DFT results

oxygen-deficient Mg-doped rutile TiO₂ (1 Ti-site Mg and 1 O vacancy in 8 f.u.), lowest arrangement found, stress-free, space group Cm, the ideal rutile cell's axes a ≤ b by DFT-PBEsol (remark: not checked against measurements) => cell length a 4.610 angstrom, lattice constant b 4.610 angstrom, cell length c 2.974 angstrom, unit-cell volume per formula unit (V/Z) 31.59 Å^3, maximum absolute deviation of the lattice angles α, β, γ from 90° 1.6 degrees
orthorhombic RuB₂, axes a < c < b by DFT (r2SCAN) => a-axis length 2.868 angstrom, lattice constant b 4.642 angstrom, unit cell dimension c 4.038 angstrom; vs expt.: a = 2.867 Å (Quoted from Roof and Kempter, on the paper's own axes)
layered hexagonal (held flat) GaN with Mg on 12.5% of the cation sites and Zr on 12.5% of the cation sites, stress-free, one quasi-random Ga36Mg6Zr6N48 cell by r²SCAN+rVV10 (remark: not checked against measurements) => a-axis lattice parameter 3.395 angstrom, c-axis length 4.637 angstrom
rs-GaN with 6.25% Ge and 2.08% charge-compensating vacancies on the cation sites, stress-free, one quasi-random Ga44Ge3N48 cell by r²SCAN+rVV10 (remark: not checked against measurements) => a-axis lattice parameter 4.207 angstrom
Ga₀.₇₅Sc₀.₂₅N (wurtzite), La content 12.5% of cation sites, stress-free, one quasi-random Ga30Sc12La6N48 cell by r²SCAN+rVV10 (remark: not checked against measurements) => a-axis lattice parameter 3.381 angstrom, c-axis length 5.269 angstrom
AlN (wurtzite), La content 33.3% of cation sites, stress-free, one quasi-random Al32La16N48 cell by r²SCAN+rVV10 (remark: not checked against measurements) => a-axis lattice parameter 3.377 angstrom, c-axis length 5.401 angstrom
Zn-Si co-doped wurtzite GaN with 8.33% Zn and 8.33% Si on the cation sites, (0001) film at +2% biaxial strain, one quasi-random Ga40Zn4Si4N48 cell by DFT (r2SCAN) (remark: not checked against measurements) => a-axis lattice parameter 3.233 angstrom, c-axis length 5.117 angstrom
sphalerite-type Zn₀.₆₇Mg₀.₃₃O with Sr occupying 8.33% of the cation sublattice, stress-free, one quasi-random Zn28Mg16Sr4O48 cell by DFT (LDA) (remark: not checked against measurements) => a-axis lattice parameter 4.566 angstrom
wurtzite AlN with Zn on 4.17% of the cation sites and Ta on 2.08% of the cation sites, stress-free, one quasi-random Al45Zn2TaN48 cell by hybrid DFT (HSE06) (remark: not checked against measurements) => a-axis lattice parameter 3.120 angstrom, c-axis length 4.985 angstrom
polar orthorhombic (Pca21) Hf₀.₅Zr₀.₅O₂ with In on 6.25% of the cation sites and Ta on 6.25% of the cation sites, stress-free, one quasi-random Hf14Zr14In2Ta2O64 cell by DFT (LDA) (remark: not checked against measurements) => a-axis lattice parameter 5.198 angstrom, b 4.992 angstrom, c-axis length 5.015 angstrom
Be-doped rock-salt MgO (6 Be replacing Mg in 16 formula units), one quasi-random cell, stress-free, space group P1, pseudocubic axes a ≤ b ≤ c by DFT (LDA) (remark: not checked against measurements; the rock-salt cell is probably only metastable; the rock-salt cell is far from its ideal form) => cell length a 3.952 angstrom, lattice constant b 4.223 angstrom, cell length c 4.267 angstrom, unit-cell volume per formula unit (V/Z) 17.80 Å^3, maximum absolute deviation of the lattice angles α, β, γ from 90° 0.5 degrees
BaPb (Cmcm), axes c < a < b by DFT (r2SCAN) => a-axis length 5.386 angstrom, lattice constant b 12.746 angstrom, unit cell dimension c 4.867 angstrom; vs expt.: a = 5.29, b = 12.6, c = 4.78 Å (on the paper's own axes)
w-ZnO with 4.17% Ga and 2.08% compensating vacancies on the cation sublattice, stress-free, one quasi-random Zn45Ga2O48 cell by DFT (r2SCAN) (remark: not checked against measurements) => a-axis lattice parameter 3.236 angstrom, c-axis length 5.204 angstrom
polar o-ZrO₂ with 3.12% of the cations replaced by Mg and 1.56% of the O sites left vacant as compensation, (111) film at -2% biaxial strain, one quasi-random Zr31MgO63 cell by DFT (r2SCAN) (remark: not checked against measurements) => a-axis lattice parameter 5.232 angstrom, b 5.042 angstrom, c-axis length 5.075 angstrom
wurtzite GaN with B on 8.33% of the cation sites, (0001) film at 0% biaxial strain, one quasi-random Ga44B4N48 cell by DFT (LDA) (remark: not checked against measurements) => a-axis lattice parameter 3.101 angstrom, c-axis length 5.059 angstrom
Heusler LiAg₂In by DFT-PBEsol => a-axis length 6.506 angstrom; vs expt.: a = 6.57 Å (diffraction)